CuCr5Se8 (F-43m, cubic) was studied in PBEsol, where its average DOS within approximately ±0.4 eV of the Fermi level equals 0.303 states/eV per atom, its degree of spin polarisation around EF equals 91.85 % and its maximum site-projected spin moment equals 3.297 μ_B.

LaMoN3 (P21/m) was studied in CHGNet 0.3.0 (machine-learned potential), where its V/N equals 17.1 Å3/atom.

Within PBEsol, Y6FeBi2 (P-62m, hexagonal) is found to have a magnetization M of 0.05 μB per atom.

Within optB86b-vdW, K2CAs2 (C2/m, monoclinic) is found to have a calculated minimum direct energy gap of 1.478 eV.

Hg2Zn3Te5 (I-4m2) (-3% biaxial strain in the (001) plane) was studied in Stillinger-Weber (force field), where its V/N equals 29.6 Å3/atom.

BaIrF6 (R-3m, rhombohedral) (+1.5% uniaxial strain along [11-20]) was studied in PBEsol, where its magnetization M equals 0.12 μB per atom.

NaLi2Rh3S6 (R-3, rhombohedral) (+1.6% uniaxial strain along [0001], other dimensions held) was studied in vdW-DF-cx, where its hole conductivity effective mass (directional harmonic mean) equals 1.338 mₑ.

Within r2SCAN, GaNi2Al (Fm-3m, cubic) is found to have a mass density of 7.528 g/cc, an average nearest-neighbor distance of 2.484 Å, an a of 5.738 Å and an average of the 8 shortest interatomic distances from the Ga site of 2.484 Å.

SrSn3Ti4O12 (Amm2) (at 8 GPa) was studied in evGW0@PBEsol, where its calculated band gap Eg equals 2.99 eV.

MgCd2O3 (P3m1, trigonal) was studied in OFR2, where its calculated band gap Eg equals 0.00 eV.

Within r2SCAN, PbZn4S2Te3 (Cm) is found to have a hole conductivity effective mass (directional harmonic mean) of 0.966 mₑ.

Within HSEsol, Ti4GaC2S (P-6m2, hexagonal) is found to have an average DOS within approximately ±0.2 eV of the Fermi level of 0.195 states/eV per atom.

Cd2ZnSSe2 (Cmc21, orthorhombic) (-1.2% uniaxial strain along [100]) was studied in r2SCAN, where its V/N equals 25.3 Å3/atom.

GaAl3P2Sb2 (Amm2) (-2% uniaxial strain along [001]) was studied in r2SCAN, where its hole conductivity effective mass (directional harmonic mean) equals 0.239 mₑ, its energy difference ΔE with respect to the unstrained lattice equals 2.324 meV per atom and its σ_uniaxial (tensile > 0) equals -1.485 GPa.

Rb3KIn4Bi4H4 (R3m, rhombohedral) was studied in PET-OMAD-S (machine-learned potential) (remark: without LO-TO splitting), where its highest optical phonon frequency at Γ equals 1348 1/cm.

YAlO3 (Pnma, orthorhombic) (+0.5% biaxial strain in the (001) plane) was studied in r2SCAN, where its V/N equals 10.2 Å3/atom. As measured, unstrained YAlO3 (P63/mmc) has a volume of 12.34 Å³/atom (diffraction).

Within r2SCAN, ZrW2AlC2 (P63/mmc, hexagonal) is found to have an average DOS within approximately ±0.4 eV of the Fermi level of 0.433 states/eV per atom.

Within PBEsol, WO3 (P4/nmm) is found to have a V/N of 13.8 Å3/atom. As measured, it has a volume of 13.83 Å³/atom (diffraction).

Within OFR2, hexagonal CaH2 (started as P63/mmc) is found to have a calculated minimum direct energy gap of 2.606 eV.

Ba2SrI6 (P-62m, hexagonal) (+1.6% uniaxial strain along [11-20]) was studied in PBEsol, where its calculated band gap Eg equals 2.61 eV.

Pb3Cd3S2Se4 (P-3m1) was studied in r2SCAN, where its K0 equals 63 GPa.

MnTe (P42/mnm, tetragonal) (on the lattice of ZnTe) was studied in TASK, where its maximum site-projected spin moment equals 4.517 μ_B. Measurements on unstrained MnTe (NiAs type, P63/mmc) find an ordered moment of 5 μB (for Mn).

Cr (Im-3m) (+2.25% shear strain between [001] and [110]) was studied in BLYP, where its average DOS within approximately ±0.2 eV of the Fermi level equals 0.746 states/eV per atom, its Fermi velocity averaged over the Fermi surface equals 5.120 10⁵ m/s, its energy difference ΔE with respect to the unstrained lattice equals 0.276 meV per atom and its shear stress component equals 1.833 GPa.

Within rev-vdW-DF2, HfZrTaSe6 (R3) is found to have an average DOS within approximately ±0.2 eV of the Fermi level of 0.400 states/eV per atom.

Within MACE-MPA-0 (machine-learned potential), MnCoP2 (P4/mmm) (at 6 GPa) is found to have a K0 of 421 GPa.

Within r2SCAN-L, W2NiPt (Pmmm) is found to have an average DOS within approximately ±0.2 eV of the Fermi level of 0.735 states/eV per atom and a Fermi velocity averaged over the Fermi surface of 3.674 10⁵ m/s.

Within PET-OMat-S (machine-learned potential), Ti2VAu (P4/mmm, tetragonal) is found to have a softest optical mode frequency at q = 0 (negative if unstable) of 122.2 1/cm.

Within WC, Ag2LiSbS4 (I-42m, tetragonal) is found to have a softest optical mode frequency at q = 0 (negative if unstable) of 27.20 1/cm.

Within r2SCAN, Ca3Mg (Cmcm, orthorhombic) is found to have a V/N of 38.3 Å3/atom.

Cr3Pt2Pd5 (P4/mmm, tetragonal) was studied in PET-OMat-S (machine-learned potential) (remark: without LO-TO splitting), where its highest optical phonon frequency at Γ equals 263 1/cm.

MgAl2GeO6 (P-3m1) (-2.4% biaxial strain in the (0001) plane, other dimensions held) was studied in rev-vdW-DF2, where its calculated band gap Eg equals 0.28 eV.

Zr3GeP (Cm, monoclinic) (Cm order with 50% unlike pairs) was studied in PET-OMAD-S (machine-learned potential), where its formation enthalpy equals -0.94 eV/atom.